Computed values

Formula; Space group; System; expt.; Functional; Result
NbCoSn; F-43m; carriers: holes; -; PBEsol, with the gap widened to HSE06's; "electronic part of the relative permittivity after widening the bandgap to that of HSE06 20.7; static dielectric constant with the band gap corrected to the HSE06 value 33.1"
rhombohedral KHf4N5; R-3m; spin-orbit: if heavy; -; the Boltzmann equation for a metal (r2SCAN, scaled by Ziman's formula, with PBEsol's spin-orbit correction); phonon-limited resistivity at 77 K from the Ziman formula (r2SCAN, including any spin-orbit correction) 11.01 uOhm cm
InGaSb2; I-42d; (102) surface; -; r2SCAN+rVV10; surface energy σ 0.61 J/m^2
rhombohedral CuZnSe2; R3m; -; -; PBEsol; "G 20 GPa; Young's modulus 54 GPa"
hexagonal aluminium nitride; P63mc; start: HSE06; AlN (F-43m): smallest direct gap = 5.93 eV (film, spectroscopic ellipsometry); G0W0@HSE06; "minimum direct energy gap E_g from HSE06-based G₀W₀ 4.01 eV; smallest vertical gap relative to the band gap E_g, both from HSE06-based G₀W₀ 0.18 eV"
Cd4Te3Se; Pmm2; -; -; HSE06; calculated minimum vertical gap between the valence and conduction bands 1.39 eV
hexagonal Mg2BeP2; P63/mmc; -; -; an independent-particle absorption spectrum (r2SCAN, shifted to G0W0's gap); "calculated optical absorption edge minus bandgap 1.28 eV; birefringence at 589 nm 0.135; refractive index at a wavelength of 589 nm 2.71"
rhombohedral cesium metatantalate; R-3; temperature: 300; -; Boltzmann equation in PET-MAD, on a structure that the potential relaxed and DFT didn't; "relative coherence contribution to the lattice thermal conductivity at 300 K (BTE, machine-learned potential) 10.15 %; Γ_4ph/Γ_total of heat-carrying modes (300 K, BTE, ML potential) 10.8 %; phonon MFP at 50% of cumulative κ_L at 300 K from the Boltzmann transport equation with an MLIP 7.0 nm; MLIP lattice thermal conductivity in the a direction at 300 K from the phonon BTE 3.17 W/(m K); MLIP-BTE κ_l ∥ b at 300 K 3.17 W/(m K); κ_L along c at 300 K (MLIP-BTE) 1.02 W/(m K)"
AgInS2; Fd-3m; (100) surface; -; r²SCAN; surface energy σ 0.39 J/m^2
Li15Al2N2; P3m1; -; -; PBEsol; heat of formation -0.29 eV per atom
hexagonal ScBeZn; P-6m2; -; -; r²SCAN; volume per atom 15.4 Å3/atom
BaSe2; C2/c; temperature: 600, bands: hse06, doping: 19; -; Boltzmann transport at a constant relaxation time (r2SCAN's bands fitted to HSE06's, with spin-orbit coupling); "CRTA Seebeck coefficient α at 600 K for 10¹⁹ cm⁻³ electron doping -479 μV/K; conductivity effective mass m*_c for 10¹⁹ cm⁻³ n-type doping at 600 K 0.30 mₑ; Fermi surface complexity factor at an electron concentration of 10¹⁹ cm⁻³ and 600 K 18.6; peak thermoelectric power factor (PF) for electrons at 600 K with a constant relaxation time of 10 fs 99.0 μW/(cm K²); maximum n-type power factor along the best axis at 600 K (τ = 10 fs) 234.0 μW/(cm K²); n-type PF_best/PF_worst at 600 K and the optimal doping for the best axis 293.1"
tetragonal WBO4; I41/amd; start: HSE06; -; spin-polarised G0W0@HSE06; HSE06+G0W0 offset of the lowest empty d level above the conduction band minimum 0.00 eV
C15 LuCo2; -; -; volume = 15.06 Å³/atom (diffraction); r²SCAN; volume per atom 14.7 Å3/atom
La2YMg2; I4/mmm; -; -; PBEsol; bulk modulus K 32 GPa
monoclinic Sr6La2Al4O15; Cc; temperature: 300; -; Boltzmann equation in r2SCAN; "mean fractional phonon linewidth ⟨Γ/ω⟩ at T = 300 K from r²SCAN 5.0 %; wave-like tunneling fraction of the lattice thermal conductivity at 300 K calculated with r2SCAN 63 %"